Q: What does HSEsol give for galena (PbS) [Fm-3m]?
A: The theoretical min. direct gap is 0.60 eV.
In the lab, it shows a smallest direct gap of 0.41 eV (rocksalt, 300 K).

Task: estimate the vdW-DF2 result for chlorargyrite (AgCl).
Answer: longitudinal sound velocity 3.14 km s⁻¹, transverse speed of sound 1.27 km s⁻¹ and Debye temperature 148 K
As measured, it has a longitudinal speed of sound of 3.132 km/s (rock salt, 293 K, Hill average of single-crystal constants, ultrasonic pulse), a transverse speed of sound of 1.206 km/s (rock salt, 300 K, Hill average of single-crystal constants, ultrasonic pulse) and a Debye temperature of 180 K.

Q: What does BLYP give for tolbachite (CuCl2) (remark: it relaxed far from the starting structure)?
A: The cell volume per atom is 94.8 Å³ per atom.
Experiment gives it a volume of 21.92 Å³/atom (diffraction).

Q: What does PBE0 give for Cr23C6 [Fm-3m]?
A: The net spin moment is 0.14 μB per atom.

Task: estimate the vdW-DF-cx result for Ag.
Answer: elastic stiffness c33 140 GPa, elastic stiffness c44 53.1 GPa and elastic stiffness c66 53.1 GPa
Experiment gives Ag (Fm-3m) a C44 of 46.1 GPa (A1, single crystal, 298 K, adiabatic).

Task: estimate the AM05 result for tetragonal VMoO5 (vanadium molybdenum oxide) [P4/n].
Answer: cell volume per atom 14.8 Å³ per atom
In the lab, it shows a volume of 13.30 Å³/atom (diffraction).

Q: What does LAK give for antifluorite K2O?
A: The lattice constant a is 6.373 Å.
As measured, it has a = 6.449 Å (antifluorite).

Q: What does DD-r²SCANH with spin-orbit coupling give for KBaB5O9 [P21/c] (on the r2SCAN structure)?
A: The theoretical Eg is 9.08 eV.

Q: What does r2SCAN give for SiP2O7 [Pa-3] (remark: the highest of several)?
A: The zone-center LO phonon frequency is 1347 1/cm.

Task: estimate the optB88-vdW result for orthorhombic Pd-Ga compound Pd2Ga [Pnma].
Answer: lattice constant a 5.627 Å, cell parameter along the b axis 4.081 Å and c lattice constant 7.873 Å
When Pd2Ga (Pnma) is measured, a = 5.483, b = 4.056, c = 7.786 Å (295 K, diffraction, on the paper's own axes).

Q: What does RPBE give for Ba2YInTe5 [Cmc21]?
A: The cell volume per atom is 39.4 Å³ per atom.
Measurements on Ba2YInTe5 (Cmc21) find a volume of 35.49 Å³/atom (153 K, diffraction).

Task: estimate the r²SCAN0 result for tetragonal NaInTe2 (sodium indium telluride) [I4/mcm].
Answer: theoretical min. direct gap 2.50 eV

Q: What does revPBE+D3 give for tetragonal CsInCl3 (cesium indium chloride) [I4/m]?
A: The formation enthalpy is -1.62 eV/atom.

Task: estimate the vdW-DF-cx result for hexagonal ordered Mg0.75Cd0.25 [P63/mmc].
Answer: longitudinal sound velocity 4.43 km s⁻¹, transverse speed of sound 2.44 km s⁻¹ and Debye temperature 291 K
Measurements on it find a Debye temperature of 290 K.

Task: estimate the revTPSS result for rock-salt RbCl [Fm-3m].
Answer: longitudinal sound velocity 2.99 km s⁻¹, transverse speed of sound 1.68 km s⁻¹ and Debye temperature 163 K
In the lab, it shows a longitudinal speed of sound of 3.08 km/s (298 K), a transverse speed of sound of 1.62 km/s (B1, polycrystal) and a Debye temperature of 165 K (calorimetric, limit T to 0 K).

Q: What does vdW-DF2 give for B2 CoAl [Pm-3m]?
A: The Co spin moment is 0.00 Bohr magnetons.